Computed values

orthorhombic Hf2NbO8Zr (Pmm2, orthorhombic), uniaxial strain ε = +1.2% along [001]
functional: MACE-MPA-0 (machine-learned potential)
V/N: 11 Å^3/atom

rutile VO2 (P42/mnm), +2% uniaxial strain along [100]
functional: revTPSS
net magnetization: 0.3 μB per atom

cubic K3Sb
functional: SCAN
computed direct gap Eg,dir: 1.329 eV
observed: band gap 1.4 eV (cubic, p-type)

half-Heusler NiMnSb (F-43m)
functional: DFT-LDA
net magnetization: 1.3 μB per atom
observed: saturation moment per atom 1.34 μB (polycrystal, 5 K, SQUID magnetometry)

Pt2Si3 (P-3m1)
functional: DFT (PBE)
cell parameter a: 4.014 Å
lattice constant c: 5.835 Å
calculated density: 9.677 g/cm³
⟨dNN⟩: 2.491 Å

Ga (R-3m)
functional: PBEsol+SOC
mean density of states in a window of roughly ±0.4 eV centred on EF: 0.257 states/eV per atom

Pt2Ni2GeSi3 (Pm), +1.6% biaxial strain in the (100) plane
functional: DFT (PBEsol)
V/N: 14 Å^3/atom

tetragonal LaNi2Si2 (I4/mmm, tetragonal)
functional: rev-vdW-DF2
V/N: 16 Å^3/atom

GaN, biaxially strained by +3.6% in the (0001) plane, cell otherwise fixed
functional: DFT (PBE)
remark: without LO-TO splitting
highest-frequency Γ mode without LO–TO splitting: 613 1/cm
observed: unstrained GaN (P63mc): highest zone-centre phonon 692 cm⁻¹ (300 K, inelastic x-ray scattering)

Heusler Co2MnSi, at 2.5 GPa
functional: MACE-MPA-0 (machine-learned potential)
V/N: 11 Å^3/atom
observed: Co2MnSi (Fm-3m) at ambient pressure: volume 11.09 Å³/atom (diffraction)

orthorhombic NiPd2Rh (Pmm2, orthorhombic)
functional: PET-OMat-S (machine-learned potential)
formation energy: 0.1 eV/atom

rhombohedral GeS (R3m, rhombohedral)
functional: SCAN
computed energy band gap: 0.5 eV
observed: GeS (orthorhombic layered alpha-GeS, Pnma): band gap 1.56 eV (300 K, optical absorption)